- FeCo2Pd (P4mm), (110) slab, slab thickness = 7.5 Å: DFT-PBE work function 4.61 eV
- AlCu (P4/mmm), (110) slab, slab thickness = 11.8 Å: DFT (LDA) work function 4.70 eV
- TiNbB2 (Amm2), (010) surface, 9.8 Å film: r2SCAN+rVV10+SOC work function 4.00 eV
- InLiO, film with its surfaces parallel to the (110) planes, ca. 9 Å thick, in the ordered crystal's own setting, outermost In sites occupied by Tl: DFT-PBEsol (remark: doubtful) work function 4.24 eV
- MoTe2, sheet: DFT-r2SCAN work function 4.72 eV
- MgAg2Cd (Fm-3m), (110) surface, 4.7 Å film: DFT-PBEsol work function 4.04 eV
- Zr3TiN2 (Amm2), (010) slab, slab thickness = 7.7 Å: DFT (LDA) work function 3.65 eV
- SnGe (Pmma), (001) slab, H-terminated 12.3 Å slab: DFT-PBEsol work function 4.49 eV
- TaMo4, film with its surfaces parallel to the (0001) planes, ≈14-Å-thick layer, film plane {111} in the underlying cubic frame, outermost Mo exchanged for W: DFT-r2SCAN work function 4.15 eV
- AlB2-type CrB2, (11-20) slab, slab thickness = 7.4 Å: DFT-r2SCAN (remark: doubtful) work function 5.62 eV; vs measured: CrB2 (P6/mmm): work function 3.1 eV (thermionic emission)
- Pt2Bi3Sb (R-3), (0001) slab, slab thickness = 11.9 Å: DFT-r2SCAN work function 4.20 eV
- LaB6 (Pm-3m), (111) slab, slab thickness = 9.5 Å: DFT-PBEsol work function 4.15 eV; vs measured: work function 2.8 eV (single crystal, (111) face, 300 K, field-emission retarding potential)